Calculated properties

According to PBEsol, Ru₃P₂ (P3̄m1) has a mean atomic volume of 14 Å^3/atom.

According to mTASK, Ga₃PSb₂ (Imm2) has a calculated Eg (direct) of 0.969 eV.

According to r²SCAN, ordered Cd₀.₆Hg₀.₄Se₀.₂Te₀.₈ (R3m) (-0.8% biaxial strain in the (10-10) plane) has an energy relative to the unstrained structure of 0.842 meV atom⁻¹ and a mean in-plane stress (negative in compression) of -0.495 GPa.

According to HSE06, ordered Ba₀.₅Sr₀.₅ZnSi₀.₅Ge₀.₅ (P3m1) has a mean atomic volume of 26 Å^3/atom.

According to PET-OMat-S (machine-learned potential), Ti4NiCu (P4/mmm) has a G_Hill of 53.09 GPa, a polycrystalline Young's modulus (Hill) of 139.8 GPa, an elastic tensor component C11 of 199.6 GPa, an elastic tensor component C12 of 74.79 GPa, an elastic tensor component C13 of 112.3 GPa and an elastic tensor component C33 of 150.1 GPa.

At the vdW-DF3-opt1 level, Cs4AgI3 (Cmmm) (at 4 GPa) shows a mean atomic volume of 41 Å^3/atom.

According to LDA, AgCuSc₂ (P4/mmm) (remark: doubtful: the cell and its end members may not have kept one structure) has a mixing enthalpy with respect to Pm3̄m ScAg and Pm3̄m ScCu of 27.77 meV atom⁻¹.

According to MS1, Au2AgAl (P4/mmm) has a calculated bandgap energy of 0.0 eV.

According to LDA (VWN), TiSe (Pnma) has an average DOS within approximately ±0.4 eV of the Fermi level of 0.656 states/eV per atom.

According to PBEsol, Cs4CuBr3 (Cmmm) has a K0 of 11 GPa.

According to HSE06, AlW₂ (I4/mcm) has a K0 of 258 GPa.

According to PBEsol, GaNaSe₂ (P3̄m1) has a mean atomic volume of 21 Å^3/atom.

At the N12 level, ScHgRbF₆ (P312) shows a mean atomic volume of 19 Å^3/atom.

At the LDA level, Al₄N₃P (P3m1) (at 3 GPa) shows an average DOS within approximately ±0.2 eV of the Fermi level of 0.055 states/eV per atom.

According to r²SCAN, Zr2Co (I4/mmm) has a mean atomic volume of 19 Å^3/atom. Measurements on Zr2Co (I4/mcm) find a volume of 18.62 Å³/atom (diffraction).

At the LDA level, IrCdNaH₆ (F4̄3m) (at 2.5 GPa) shows a calculated bandgap energy of 3.0 eV.